Simulation summary

compound & symmetry & case & method & remark & result & measured \\
\hline
Cd6TeS2Se3 & Cm, monoclinic & - & PBE & - & atomic volume 27.8 A^3/atom & - \\
gallium telluride Ga7Te10 & R32, rhombohedral & under uniaxial strain of -1.2% in the [1-100] direction & r2SCAN & - & atomic volume 32.3 A^3/atom & unstrained Ga7Te10 (R32): volume = 31.10 Å³/atom (diffraction) \\
GeHf2N4 & R3m & - & PBEsol & - & conduction-band effective mass 0.17 m₀ & - \\
ordered Cd0.5Zn0.5Se & R3m, rhombohedral & ε_biax = +3% in the (0001) plane & PET-OMAD-S+D3(BJ) (machine-learned potential) & - & E_strained − E_unstrained 13.36 meV per atom; mean in-plane stress (negative in compression) 2.820 GPa & - \\
strontium iron oxide SrFe4O7 & C2/c, monoclinic & - & r2SCAN & - & largest local magnetic moment (spin contribution) 3.920 Bohr magnetons & - \\
SnGeSi2S8 & Pmmm, orthorhombic & - & PBEsol & - & formation energy from the elements -0.24 eV/atom & - \\
CuNi3Sn2Bi intermetallic & Cm, monoclinic & under uniaxial strain of +1% in the [001] direction & PBEsol & - & calculated band-gap energy 0.00 eV & - \\
CdSiO3 & C2/m & -1.5% biaxial strain in the (100) plane & PBE & - & maximum first-shell Cd–neighbour separation r_max 2.827 Å; strain perpendicular to the (100) plane 2.837 % & - \\
HfVO4 & Pc & +1.5% biaxial strain in the (010) plane, other dimensions held & PBEsol & - & electronic density of states near the Fermi level (within about 0.4 eV) 0.355 states/eV per atom; electron spin polarization in an energy window around E_F 97.69 %; largest local magnetic moment (spin contribution) 0.766 Bohr magnetons; E_strained − E_unstrained 7.125 meV per atom; mean in-plane stress (negative in compression) 7.001 GPa & - \\
cobalt platinum nickel silicide CoPtNi2Si4 & Pm, monoclinic & - & r2SCAN+rVV10 & doubtful: it includes the strain energy of another functional's geometry & formation energy from the elements -0.55 eV/atom & - \\
Pb6C5Ge & P3m1 & at 4.5 GPa & r2SCAN & doubtful & electronic density of states near the Fermi level (within about 0.4 eV) 0.174 states/eV per atom & - \\
GaAlNAs & Pmm2, orthorhombic & - & PBEsol & - & atomic volume 16.0 A^3/atom & - \\